Simulation summary

At the PET-OMat-S (machine-learned potential) level, tetragonal ErSi2 (remark: doubtful: it relaxed to a cell whose proportions differ from the given one's by over 8%) shows a cell volume per atom of 18.9 Å3/atom.
At the PET-OMat-S (machine-learned potential) level, Ta10NbV intermetallic (#12) shows a cell volume per atom of 17.9 Å3/atom.
Experiment gives Cs2PoBr6 (Fm-3m) a volume of 36.87 Å³/atom (diffraction). At the rMS-RPBEl level, Cs2PoBr6 (#225) shows a cell volume per atom of 48.5 Å3/atom.
At the r2SCAN+D3(BJ)+SOC level, the mercury gallium chloride HgGaCl4 (#2) shows a cell volume per atom of 27.0 Å3/atom.
According to PBEsol, the titanium iridium silicide TiIrSi2 (#31) has a cell volume per atom of 13.9 Å3/atom.
At the r2SCAN+D3(BJ) level, BaOCl (#12) shows a cell volume per atom of 23.7 Å3/atom.
At the PET-OMat-S (machine-learned potential) level, CsBeBrCl2 (Cc) (+1.2% uniaxial strain along [100]) shows a cell volume per atom of 34.7 Å3/atom.
At the PBEsol level, NbWO5 (Amm2) shows a cell volume per atom of 13.4 Å3/atom.
According to HSE06, YScGe2O7 (#5) (-0.8% (001) biaxial strain) has a cell volume per atom of 13.0 Å3/atom.
According to LAK, the scandium hafnium aluminum carbide Sc3HfAl2C2 (#156) has a cell volume per atom of 17.6 Å3/atom.
According to r2SCAN+SOC, the sodium thallium calcium sulfide NaTlCaS2 (#12) has a cell volume per atom of 25.7 Å3/atom.
According to rVV10, the tin titanium telluride Sn2TiTe6 (#164) has a cell volume per atom of 31.5 Å3/atom.
In experiments on unstrained MgGeO3 (R-3), the volume is 9.67 Å³/atom (diffraction). At the mBEEF level, ilmenite-type MgGeO3 (#148) (-1% strain applied along the [0001] axis) (remark: doubtful: the differences between the cells may be largely numerical noise or rounding) shows a cell volume per atom of 9.6 Å3/atom.
According to r2SCAN, BaAgAl intermetallic (#129) has a cell volume per atom of 29.8 Å3/atom.
At the r2SCAN level, the strontium gallium silicide Sr2GaSi (#5) shows a cell volume per atom of 29.4 Å3/atom.
According to Stillinger-Weber (force field), Cd4Hg3S6Se (#160) (at p = 2 GPa) has a cell volume per atom of 24.6 Å3/atom.
According to PET-OMat-S (machine-learned potential), HfNbSn (I4mm) has a cell volume per atom of 20.6 Å3/atom.
At the LDA level, SnGe12Si3 (#156) (+3% (0001) biaxial strain) shows a cell volume per atom of 23.5 Å3/atom.
According to HISS, Ca2Cu2Sn intermetallic (#65) has a cell volume per atom of 23.0 Å3/atom.
According to r2SCAN, CoPt5Ni2 (I4/mmm) has a cell volume per atom of 13.9 Å3/atom.
When CuS (P63/mmc) is measured, the volume is 17.01 Å³/atom (diffraction). According to PET-MAD-S 1.6 (machine-learned potential), the copper sulfide CuS (#225) has a cell volume per atom of 14.3 Å3/atom.
At the vdW-DF level, Sc3PdNi2 intermetallic (#123) shows a cell volume per atom of 16.9 Å3/atom.
At the r2SCAN level, Mg2InHf3Ir6 intermetallic (#71) shows a cell volume per atom of 16.3 Å3/atom.
At the PET-MAD-S 1.6 (machine-learned potential) level, the hafnium aluminum silicide Hf2AlSi2 (#71) (+0.8% (010) biaxial strain) shows a cell volume per atom of 16.7 Å3/atom.
According to SevenNet-0 (machine-learned potential), RbO2Cl (Cmcm) (remark: doubtful: it relaxed to a cell whose proportions differ from the given one's by over 8%) has a cell volume per atom of 22.2 Å3/atom.
According to PBEsol, WPd3 (Fmmm) has a cell volume per atom of 14.5 Å3/atom.
According to rVV10, Hf3S3Se2Te (#156) has a cell volume per atom of 25.0 Å3/atom.
According to PBEsol, the hafnium zirconium vanadium silicide HfZrV2Si2 (#107) has a cell volume per atom of 15.8 Å3/atom.
As measured, unstrained ZnS (4-layer polytype, P63mc) has a volume of 19.81 Å³/atom (diffraction). At the HSE06 level, 4H-ZnS (#186) (-1% strain applied along the [0001] axis) shows a cell volume per atom of 19.9 Å3/atom.
According to r2SCAN, Ti5Ag intermetallic (#65) has a cell volume per atom of 17.2 Å3/atom.
According to SCAN, LaAuIn5 (P4/mmm) has a cell volume per atom of 25.1 Å3/atom.
According to HSE06, CdAlSbO (#8) has a cell volume per atom of 22.6 Å3/atom.